Simulation summary

(10-10)-oriented wurtzite GaP surface (space group P63mc), 16.8 Å film; PBE0@PBE; computed smallest direct gap: 2.892 eV [measured: GaP (wurtzite, P63mc): band gap 2.13 eV (nanostructure, 4 K)]
Ge1 O4 Zn3 (space group R3m); PBEsol+D3(BJ); computed smallest direct gap: 0.827 eV
(0001)-oriented alpha-quartz SiO2 surface, 11.0 Å film; r2SCAN+rVV10; computed smallest direct gap: 4.200 eV [measured: bulk SiO2 (P42/mnm): optical gap 8.75 eV (single crystal, 290 K, optical absorption threshold)]
(10-11)-oriented Hf1 Li2 N2 surface (space group P-3m1), 7.5 Å film; PBE0@PBE; computed smallest direct gap: 2.882 eV
zinc-blende AlP (space group F-43m); PBE+D3(BJ); computed smallest direct gap: 3.317 eV [measured: smallest direct gap 3.56 eV (300 K)]
MgAl2N2 (space group R-3m), (11-20) surface, 9.1 Å film; HSE06 hybrid DFT; computed smallest direct gap: 1.724 eV
(100)-oriented Ga1 In1 N2 surface (space group Pmn21), 6.8 Å film; HSE06@PBE; computed smallest direct gap: 1.823 eV [measured: In0.5Ga0.5N (alloy, wurtzite, P63mc): band gap 1.75 eV (film, 295 K, optical absorption)]
(110)-oriented chalcopyrite MgSnAs2 surface (space group I-42d), 6.5 Å film; HSE06@PBE; computed smallest direct gap: 1.148 eV
(010)-oriented Li1 Na1 Sb2 Se4 surface (space group Cm), 5.7 Å film; SCAN; computed smallest direct gap: 0.613 eV
rock-salt BaSe (space group Fm-3m), (001) surface, 16.4 Å film; HSE06@PBE; computed smallest direct gap: 2.685 eV [measured: bulk BaSe (NaCl type, Fm-3m): smallest direct gap 3.66 eV (single crystal, 2 K, direct gap at X point)]
ZrGeO4, (001) film, about 10 Å thick; PBE0@PBE; computed smallest direct gap: 6.712 eV
PbSn2O3 (space group P21/m), sheet, 2 layers; DFT-LDA; computed smallest direct gap: 1.687 eV
(100)-oriented Ga1 In3 Te4 surface (space group I-42m), 12.4 Å film; HSEsol; computed smallest direct gap: 0.649 eV
S3 Se1 Sn2 (space group Cm), free-standing 2D crystal, 4 layers; HSE06@PBE; computed smallest direct gap: 1.551 eV
2H-WTe2 (space group P63/mmc), free-standing 2D crystal, 2 layers; PBE+SOC; computed smallest direct gap: 0.783 eV
GaB2N2As (space group Cm); PBE0@PBE; computed smallest direct gap: 2.417 eV
(11-20)-oriented Al1 N2 Sc1 surface (space group R3m), 11.5 Å film; r2SCAN meta-GGA; computed smallest direct gap: 2.328 eV
(010)-oriented S1 Se1 Te1 Zn3 surface (space group Cm), 4.1 Å film; HSE06@PBE; computed smallest direct gap: 3.482 eV
Hf1 O4 Sn1 (space group Cmmm); HSE06@PBE; computed smallest direct gap: 3.909 eV
Hf1 S3 (space group P21/m); HSE06@PBE; computed smallest direct gap: 2.044 eV [measured: Hf1 S3 (monoclinic ZrSe3-type, P21/m): smallest direct gap 2.3 eV (nanostructure, UV-vis-NIR absorption)]
BAs (space group P-6m2), sheet, 3 layers; HSE06@PBE; computed smallest direct gap: 1.068 eV [measured: bulk BAs (F-43m): smallest direct gap 4.12 eV (298 K, ellipsometry)]
(11-20)-oriented Al1 Cu2 In1 O4 surface (space group P-3m1), 7.7 Å film; HSE06 hybrid DFT; computed smallest direct gap: 1.553 eV
(100)-oriented Si2 Sn1 surface (space group C2/m), 6.2 Å film, hydrogen-capped; DFT (PBE); computed smallest direct gap: 1.082 eV
(11-20)-oriented C2 K2 Pt1 surface (space group P-3m1), 5.1 Å film; HSE06@PBE; computed smallest direct gap: 1.801 eV
In1 Sb1, film, in (110) orientation,, about 9 Å thick, with As for the outermost Sb; r2SCAN meta-GGA; computed smallest direct gap: 0.797 eV
(100)-oriented O4 Si1 Sn1 surface (space group Pmn21), 8.9 Å film; PBE0@PBE; computed smallest direct gap: 2.980 eV
Cd1 S2 Zn1 (space group R3m); HSE06 hybrid DFT; computed smallest direct gap: 2.545 eV
(11-20)-oriented Al4 As2 P1 Sb1 surface (space group R3m), 6.1 Å film; AM05 (remark: doubtful: the gap is so narrow that the bands may be crossed or inverted); computed smallest direct gap: 0.037 eV
Al1 O6 Sc1 Y2 (space group P-6m2); DFT-LDA; computed smallest direct gap: 2.997 eV
Bi1 Sb1 Se1 Te2 (space group R3m), free-standing 2D crystal, 3 layers; PBE0@PBE; computed smallest direct gap: 0.873 eV
(100)-oriented O4 Ta1 Y1 surface (space group P21), 10.2 Å film; HSE06@PBE; computed smallest direct gap: 4.854 eV [measured: bulk O4 Ta1 Y1 (C2/c): band gap 5.0 eV (transmittance)]
Cl4 Mg1 Zn1 (space group C2/m); PBE0@PBE; computed smallest direct gap: 6.707 eV